First-principles data

Task: estimate the ωB97X result for Ag2HgGeSe2Te2 (space group P1).
Answer: calculated band gap 4.39 eV

Q: What does PBEsol give for InAuCa (space group No. 62) (at 1 GPa)?
A: The calculated band gap is 0.00 eV.

Task: estimate the RS-DDH result for orthorhombic potassium metaniobate (at 10 GPa).
Answer: calculated band gap 3.37 eV

Task: estimate the HSE06 result for Ba2LaTaO6 (space group R-3).
Answer: calculated band gap 5.17 eV

Task: estimate the r²SCAN result for sanmartinite (zinc tungsten oxide) (+1% uniaxial strain along [001]).
Answer: calculated band gap 3.23 eV

Q: What does DD-PBE0 give for ordered Hf0.25Ti1.75N2O (space group No. 44) (on the lattice of HfZr7N8O4)?
A: The calculated band gap is 1.93 eV.

Q: What does HSE06 give for Sn3Ni3Cu (space group No. 8)?
A: The calculated band gap is 0.00 eV.

Task: estimate the LDA result for ordered Si0.3Ge0.7 (space group No. 119) (+2.4% uniaxial strain along [100]).
Answer: calculated band gap 0.19 eV

Q: What does LDA give for Au5Al3 (space group Cmmm)?
A: The calculated band gap is 0.00 eV.

Task: estimate the PBEsol result for WRuO4 (space group No. 109).
Answer: calculated band gap 0.00 eV

Q: What does HSE06 give for BiAuTe (space group No. 15) (+0.8% biaxial strain in the (001) plane)?
A: The calculated band gap is 0.48 eV.

Q: What does r²SCAN give for FePt4Zn (space group P4/mmm) (-4.5% biaxial strain in the (001) plane, other dimensions held)?
A: The calculated band gap is 0.00 eV.

Task: estimate the HSE06 result for Mg3Pb3Se5Te (space group P3m1).
Answer: calculated band gap 1.45 eV

Q: What does HSE06 give for Pb3SrPo4 (space group No. 221)?
A: The calculated band gap is 0.82 eV.

Q: What does HSE06 give for ordered Mg0.75Zn0.25Se0.25S0.5Te0.25 (space group No. 5)?
A: The calculated band gap is 2.35 eV.

Q: What does AK13 give for Zn5MgS4Se2 (space group No. 156)?
A: The calculated band gap is 3.06 eV.

Q: What does HSE06 give for MnPb2NSb (space group No. 123) (remark: not the ground state)?
A: The calculated band gap is 0.00 eV.

Q: What does rSCAN give for Ru2BaSbP (space group No. 107)?
A: The calculated band gap is 0.00 eV.

Q: What does PBEsol give for ordered Hg0.2Mg0.4Zn0.4Se0.2Te0.8 (space group No. 8) (+2% biaxial strain in the (010) plane) (remark: doubtful: the gap is so narrow that the bands may be crossed or inverted)?
A: The calculated band gap is 0.11 eV.

Q: What does v2-sregTM give for Co3Si (space group No. 194) (+3% uniaxial strain along [1-100])?
A: The calculated band gap is 0.00 eV.
When unstrained Co3Si (phase not stated) is measured, the band gap is 0 eV (metallic, no gap).

Task: estimate the HSEsol result for FePd5Sb (space group P4/mmm).
Answer: calculated band gap 0.00 eV

Task: estimate the HSE06 result for NbTi3SiC2 (space group No. 63).
Answer: calculated band gap 0.00 eV

Task: estimate the HSE06 result for ferroelectric lithium metatantalate (-1% uniaxial strain along [1-100]).
Answer: calculated band gap 5.31 eV
In experiments on unstrained LiTaO3 (R3c), the band gap is 4.53 eV (powder, diffuse reflectance).

Task: estimate the HISS result for MnCoP2 (space group P4/mmm) (at 6 GPa).
Answer: calculated band gap 0.00 eV